Computed values

formula  space group  system  functional  remark  result  expt.
cubic aluminum arsenide  -  -  r²SCAN  -  computed band gap E_g 1.80 eV  band gap 2.16 eV
(100) Ni3Fe surface  #139  5.2 Å film  PW91  -  net spin moment 1.26 μB/atom  -
Mn4S5O3  #6  -  PET-OMat-S (machine-learned potential)  not the ground state  volume per atom 16.2 Å³/atom  -
InBPSb  #160  neutral P vacancy (V_P), 28-atom cell  r²SCAN  -  cell spin magnetic moment 1 μ_B; maximum atom-resolved spin moment 0.305 μ_B  -
SnSb  -  (100) film, about 15 Å thick, with Ge for the outermost Sn  PBEsol  -  electronic density of states near the Fermi level (within about 0.2 eV) 0.492 states/eV per atom  -
InGaSe2  #160  2D form, 2 layers  PET-MAD-S 1.6+D3(BJ) (machine-learned potential)  -  energy of cleavage 0.30 J m⁻²  -
RuPdGeSi  #4  -  PBEsol  -  electronic density of states near the Fermi level (within about 0.2 eV) 0.155 states/eV per atom  -
NiCu2  -  (111) thin film, about 13 Å thick, with V for the outermost Cu  RPBE  -  WF 3.48 eV  -
(11-20) Mg3STe2 surface  #164  8.0 Å film  HSE06  -  computed direct gap E_g,dir 1.874 eV  -
Cd3ZnS4  P3m1  under -2.4% of biaxial strain in the (0001) plane (on the ordered crystal's own axes)  HSE06@PBE  -  computed largest gap near E_F 2.201 eV; computed gap between the highest occupied and lowest unoccupied levels 2.201 eV  -
InGa5As2P4  #1  -  GFN1-xTB (tight binding)  -  aggregate compressional wave velocity V_P 5.066 km s⁻¹; aggregate shear-wave velocity V_S 2.773 km s⁻¹; θ_D^el 322.8 K  -
(11-20) WC-type niobium mononitride surface  #187  10.4 Å film  vdW-DF  -  WF 3.74 eV  NbN (phase not stated): work function 3.92 eV
Ga3AlO6  R3  Hg substituting for Al, 1 in 4  MACE-MPA-0 (machine-learned potential)  -  energy of substitution 8.96 eV  -
(110) Heusler LiPd2Ge surface  -  6.4 Å film  WC  -  electronic density of states near the Fermi level (within about 0.2 eV) 0.455 states/eV per atom  -
TiNb3C2N2  #187  -  r²SCAN  -  volume per atom 10.7 Å³/atom  -
(0001) β-silicon nitride surface  -  5.8 Å film  PBE  -  electron affinity (EA) 3.85 eV  Si3N4 (amorphous): electron affinity 2.1 eV
SiGe  #186  Pb atom occupying a Ge lattice site (Pb_Ge) (site 1 of 2), 1 in 16  PBEsol  -  lattice parameter along the a axis 3.945 Å; unit-cell edge length c 12.95 Å; average of the 4 shortest interatomic distances from the doping site 2.585 Å; relative change in volume per atom 1.909 %  -
(010) CuInSSe surface  #9  8.1 Å film  PBE  -  electron affinity (EA) 4.41 eV  -
Ti3Se4  #176  Te atom occupying a Se lattice site (Te_Se) (4-fold site), 1 in 16  PBEsol  -  energy of substitution 0.85 eV  -
NaAlSi  #129  Mg atom occupying a Na lattice site (Mg_Na), 6.25% Mg  r²SCAN  -  electronic density of states near the Fermi level (within about 0.4 eV) 0.117 states/eV per atom  -
geversite (platinum diantimonide)  -  (001) surface, 6.5 Å film  PBE  -  surface energy σ 0.68 J m⁻²  -
1T-tin(IV) selenide  -  2D form, 2 layers  r²SCAN+rVV10  -  ionization potential 6.31 eV  -
HfTi3N2  #38  Sn atom occupying a Ti lattice site (Sn_Ti) (site 2 of 2), 16.7% Sn  PBEsol+SOC  -  electronic density of states near the Fermi level (within about 0.4 eV) 0.563 states/eV per atom  -
MgZnO2  #156  Ag atom occupying a Mg lattice site (Ag_Mg) (site 3 of 3), 11.1% Ag  PBE  -  lattice parameter along the a axis 3.312 Å; unit-cell edge length c 15.80 Å; average of the 4 shortest interatomic distances from the doping site 2.234 Å; relative change in volume per atom 1.786 %  -